DFT results

crystal	symmetry	case	lab value	method	remark	result
tetragonal iron iridium nickel silicide (Fe4IrNiSi2)	P-4m2	-	-	r²SCAN	-	E_form -0.33 eV per atom
orthorhombic silver cadmium gallium sulfide (AgCd2GaS4)	Pmn2_1	under uniaxial strain of -3.6% in the [001] direction, other dimensions fixed	-	PBEsol+D3(BJ)	-	electron band mass 0.14 m₀
monoclinic NaNi2In2 intermetallic	C2/m	lattice fixed to that of SrNi2In2	-	r²SCAN	-	calculated band gap 0.00 eV
tetragonal CaPdIn6 intermetallic	P4/mmm	-	-	PET-OMAD-S (machine-learned potential)	-	volume 24.9 Å³ per atom
trigonal hafnium niobium carbide (Hf5NbC3)	P31m	-	-	LDA	-	electronic density of states near the Fermi level (within about 0.2 eV) 0.859 states/eV per atom
CaAu3Ni2	P6/mmm	-	-	SevenNet-0 (machine-learned potential)	-	c44 35.54 GPa; Poisson's ratio (Voigt–Reuss–Hill average) 0.354; polycrystalline longitudinal sound velocity 4.089 km/s; polycrystalline transverse sound velocity 1.945 km/s; Debye characteristic temperature from elastic data 246.9 K
MgTe	F-43m	+0.5% biaxial strain in the (110) plane	unstrained MgTe (P63mc): volume 32.42 Å³/atom (diffraction)	PBEsol	-	volume 33.6 Å³ per atom
SrPb2SnTe3S	Pm	on the lattice of CaPb2SnTe3S	-	r²SCAN	-	electron band mass 0.30 m₀
Kr	Im-3m	-	Kr (Fm-3m): band gap 11.59 eV	evGW@r2SCAN	-	calculated smallest direct gap 12.61 eV
Cu5SnSi	P4/mmm	-3% uniaxial strain along [110], other dimensions held	-	LDA	-	electronic density of states near the Fermi level (within about 0.2 eV) 0.278 states/eV per atom
As2SO2	P1	P1 order with 44% unlike pairs	-	r2SCAN+D3(BJ)	-	E_form -0.88 eV per atom
monoclinic Hg3PbSe3Te	Cm	-	-	PET-OMat-S+D3(BJ) (machine-learned potential)	-	lowest zone-centre optic mode frequency (negative when imaginary) 10.24 cm^-1
monoclinic magnesium cadmium mercury telluride (MgCd2Hg2Te5)	C2/m	-	-	OFR2	-	electronic density of states near the Fermi level (within about 0.2 eV) 0.444 states/eV per atom
tetragonal UCd intermetallic	P4/mmm	-	-	HSE06	doubtful: it relaxed to a cell whose proportions differ from the given one's by over 8%	E_form 0.03 eV per atom
AlGaSSe2	P1	-	-	rSCAN	doubtful: it includes the strain energy of another functional's geometry	E_form -0.89 eV per atom
orthorhombic Mo2IrAg2Pt3 intermetallic	Pmm2	under uniaxial strain of -3% in the [001] direction, other dimensions fixed	-	HSE06	-	electronic density of states near the Fermi level (within about 0.2 eV) 0.653 states/eV per atom; E_strained − E_unstrained 16.96 meV per atom; uniaxial stress (+ tensile, − compressive) -12.34 GPa